First-principles data

crystal  space group  case  method  result  expt.
rhombohedral AlN5Sc2Y2  No. 160  +2% uniaxial deformation along [1-100]  DFT-r2SCAN  computed min. direct gap 1.373 eV  -
BeZnSe2  P-4m2  -  DFT-HSE06  computed min. direct gap 3.531 eV  -
Th2NAsO  P3m1  -  HISS  computed min. direct gap 1.971 eV  -
orthorhombic Ag3PS4  No. 31  (100) plane strained biaxially by +0.5%  evGW0@r2SCAN  computed min. direct gap 2.170 eV  unstrained Ag3PS4 (Pmn21): band gap 2.43 eV (powder, diffuse reflectance)
antimonselite (Sb2Se3)  -  -  evGW0@r2SCAN  computed min. direct gap 1.440 eV  smallest direct gap 1.22 eV
tetradymite-type Bi2SeTe2  No. 166  -3% uniaxial deformation along [1-100]  evGW@r2SCAN  computed min. direct gap 0.755 eV  unstrained Bi2SeTe2 (R-3m): band gap 0.29 eV (maximum of Bi2Te3-Bi2Se3 solid solutions, near this composition)
tetragonal ordered K0.5Rb0.5HF2  No. 97  at a pressure of 8 GPa  DFT-PBEsol  computed min. direct gap 7.607 eV  -
cubic Ca2Sn  No. 225  +2% uniaxial deformation along [001]  DD-RSH-CAM  computed min. direct gap 1.073 eV  unstrained Ca2Sn (Pnma): band gap 0.9 eV (298 K)
tetragonal B3InN4  No. 115  -  HISS  computed min. direct gap 3.531 eV  -
monoclinic HfMgN4Sc2  No. 10  uniaxial [100] strain of +3%, laterally clamped  HISS+SOC  computed min. direct gap 1.207 eV; total energy per atom referenced to zero strain 13.93 meV/atom; uniaxial stress (+ tensile, − compressive) 13.02 GPa  -
orthorhombic ordered Sn0.5Ge0.5O2  No. 65  (001) plane strained biaxially by +1.5%  GW (G₀W₀@HSE06)  computed min. direct gap 3.469 eV  -
tetragonal Bi2Cu2O2SSe  No. 99  -  r2SCAN+D4  computed min. direct gap 0.834 eV  BiCuOS0.5Se0.5 (alloy, P4/nmm): band gap 0.89 eV (infrared diffuse reflectance)
orthorhombic Al2As6Ga3In  No. 25  with the lattice vectors of InGa3Al2P6  WC  computed min. direct gap 0.953 eV  -
Al2C  P63/mmc  -  HISS  computed min. direct gap 1.377 eV  -
brownmillerite Ba2In2O5  -  +2% (001) biaxial strain, out-of-plane dimension fixed  DFT-HSE06  computed min. direct gap 2.066 eV  Ba2In2O5 (Ima2): optical gap 2.94 eV (at an unstated temperature, by diffuse reflectance spectroscopy, on a polycrystal)
orthorhombic Ba2C3  No. 58  -  DFT-HSE06  computed min. direct gap 1.641 eV  -